Simulation summary

Formula & Space group & System & Theory & Remark & Result & experiment \\
\hline
AgCd & Pm-3m & - & DFT-PBEsol & - & N(E) within ~0.2 eV of E_F 0.245 states/eV per atom; mean carrier speed at the Fermi energy 15.43 10⁵ m/s; ħω_p (directional average) 9.359 eV; ρ_0λ averaged over transport directions 8.817 10⁻¹⁶ Ω m² & - \\
Mn2AlP2 & Cmmm, #65 & - & MACE-MPA-0 (machine-learned potential) & doubtful: it relaxed to a cell whose proportions differ from the given one's by over 8% & min. optical phonon freq. at Γ (imag. as negative) -129.4 cm-1 & - \\
GeBiSbTe4 & I-4m2, #119 & - & mBJ & - & calculated E_gap 0.00 eV & GeBiSbTe4 (trigonal, R-3m): band gap = 0.2 eV \\
ordered SnS0.5Se0.5 & R-3m, #166 & - & vdW-DF-cx & - & volume per atom 26.1 Å^3/atom & - \\
GeSi4C4Sn & Imm2 & -1% biaxial strain in the (001) plane & DFT (LDA) & doubtful & ΔE vs. the undeformed cell 2.482 meV atom⁻¹ & - \\
Li3CuO3 & P42/mnm & -1.5% biaxial strain in the (001) plane & PET-OMat-S+D3(BJ) (machine-learned potential) & - & ΔE vs. the undeformed cell 1.383 meV atom⁻¹; direction-averaged in-plane stress σ_ip (positive for tension) -1.505 GPa & - \\
InAlZnO4 & R3m, #160 & (0001) biaxial strain, ε = +2% & SevenNet-0 (machine-learned potential) & - & volume per atom 11.9 Å^3/atom & - \\
TaHf2C3 & Immm, #71 & - & WC & - & calculated E_gap 0.00 eV & - \\
niobium dioxide & C2/m, #12 & +2.4% (100) biaxial strain, out-of-plane dimension fixed & SevenNet-l3i5 (machine-learned potential) & - & ΔE vs. the undeformed cell 16.46 meV atom⁻¹; direction-averaged in-plane stress σ_ip (positive for tension) 7.287 GPa & - \\
MnHgS2 & P3m1, #156 & - & MACE-MPA-0 (machine-learned potential) & not the ground state & elastic modulus C44 11.35 GPa & - \\
2H-SiC & P63mc & +1% biaxial strain in the (0001) plane & PBE+D3(BJ) & - & mean clamped-ion dielectric constant 7.118 & unstrained SiC (P63mc): electronic permittivity = 6.51 (in the basal plane, long-wavelength limit of Cauchy fit to measured indices) \\
CsRbSnI6 & F-43m, #216 & (111) biaxial strain, ε = -0.75% & DFT-PBEsol & - & volume per atom 41.8 Å^3/atom & - \\
ordered Si0.5Sn0.5 & P-6m2, #187 & - & PBEsol0 & - & calculated E_gap 1.29 eV & - \\
CdZn3Se3Te & Pmm2 & - & PET-OMAD-S+D3(BJ) (machine-learned potential) & - & volume per atom 24.3 Å^3/atom & - \\
GeTiO4 & P21, #4 & in the GeSiO4 lattice & HSEsol & - & calculated E_gap 5.78 eV & - \\
MnFeGe2 & P6/mmm, #191 & - & PET-OMat-S (machine-learned potential) & - & volume per atom 14.8 Å^3/atom & - \\
Cu2AgAl2 & R-3m, #166 & - & PET-OMat-S (machine-learned potential) & - & heat of formation -0.04 eV/atom & - \\
PbSnO2 & R3m & -1.5% biaxial strain in the (0001) plane & DFT-r2SCAN & - & ΔE vs. the undeformed cell 3.556 meV atom⁻¹; direction-averaged in-plane stress σ_ip (positive for tension) -2.041 GPa & - \\
wurtzite Si0.5Ge0.5 & P63mc, #186 & (0001) biaxial strain, ε = -2.4% & DFT-r2SCAN & - & calculated minimum direct band gap 1.249 eV & - \\
Cs2PbHgBr6 & P4/mmm, #123 & - & DFT-PBE & doubtful: the gap is so narrow that the bands may be crossed or inverted & calculated E_gap 0.12 eV & - \\
InBiPBr & - & sheet, biaxial in-plane strain ε = +1% & DFT-PBEsol & - & ΔE vs. the undeformed cell 1.024 meV atom⁻¹; mean normal membrane stress (tension positive) 0.593 N/m & - \\
HfNb2CN2 & P3m1, #156 & - & DFT (LDA) & - & N(E) within ~0.2 eV of E_F 0.401 states/eV per atom & - \\
thorium hexaboride & Pm-3m, #221 & (001) biaxial strain, ε = -1.6% & r²SCAN+SOC & - & volume per atom 9.6 Å^3/atom & unstrained ThB6 (Pm-3m): volume = 9.94 Å³/atom (diffraction) \\
FeCoB & Cm, #8 & - & PET-OMat-S (machine-learned potential) & - & Hill shear modulus 123.8 GPa; polycrystalline Young's modulus (Hill) 317.1 GPa; isotropic Poisson ratio (VRH) 0.281; isotropic aggregate V_P 7.191 km s⁻¹; transverse elastic wave velocity in the polycrystal 3.969 km s⁻¹; Debye temperature from elastic constants 636.6 K & - \\